Calculated properties

* AlxGa1−xN (x = 0.25)/InxAl1−xN (x = 0.1875) on a (0001) ZnO substrate: HSE06 + SOC (remark: the electron barrier from the first layer into the second missed its lab check) CBM of In0.1875Al0.8125N relative to Al0.25Ga0.75N 0.080 eV
* AlSb (aluminum antimonide): revTPSS atomic volume 29 Å3/atom; vs experiment: volume = 28.86 Å³/atom (diffraction)
* Ga2Te2Se in Cc: r²SCAN+rVV10 square root of the a-axis mean-square displacement of Se at 298 K 0.108 Å, RMS atomic displacement (Se, b axis, 298 K) 0.120 Å, 298 K rms displacement ⟨u_c²⟩^(1/2) of selenium atoms 0.102 Å
* Au2PdHf in Pmmn: r²SCAN V_zz(Au) -5.18 ×10²¹ V/m², EFG asymmetry parameter η at the Au site 0.87, Au NQCC (absolute value) 68.5 MHz, highest-frequency Au NQR line 38.3 MHz
* anti-Ruddlesden-Popper Ca4Sb2O in I4/mmm: HSE06 + SOC intrinsic carrier concentration at 600 K 4.2e+13 per cm³
* Au2Ag4Sr in Cmmm: r²SCAN V_zz(Au) -32.1 ×10²¹ V/m², EFG asymmetry parameter η at the Au site 0.00
* Sn2CuTa in P4/nmm: r²SCAN elastic anisotropy index Aᵁ 0.93
* AuAg6Pt2 in C2/m: r²SCAN V_zz(Pt) 3.35 ×10²¹ V/m², EFG asymmetry parameter η at the Pt site 0.06, V_zz(Au) 12.7 ×10²¹ V/m², EFG asymmetry parameter η at the Au site 0.04, Au NQCC (absolute value) 168 MHz, highest-frequency Au NQR line 83.8 MHz
* Mn0.75Fe0.25SiO3 in P21/c, random alloy: r²SCAN+U mixing energy 1.2 meV/atom, interaction parameter of mixing Ω_mix 0.032 eV per shared site, net magnetic spin moment μ_spin 0.00 μ_B/atom
* Li2IrO3 (lithium iridate) in P-1: HSE computed smallest valence-to-conduction band separation at the same k-point 1.62 eV, computed E_gap with SO coupling 1.51 eV, computed minimum direct band gap with spin-orbit coupling 1.54 eV; vs experiment: Li2IrO3 (C2/m): band gap = 0.34 eV (optical conductivity onset)
* IrLiKBr6 in P-31c: r²SCAN+rVV10 magnitude of m_s(Ir) with SOC 0.16 Bohr magnetons, total spin magnetic moment with spin-orbit coupling 0.31 μB per formula unit
* InSrAs in Pnma, electrons as charge carriers: HSE06 + SOC thermoelectric power at 600 K and a carrier density of 1e+18 cm⁻³ -3 μV K⁻¹, thermoelectric power at 600 K and a carrier density of 1e+19 cm⁻³ -4 μV K⁻¹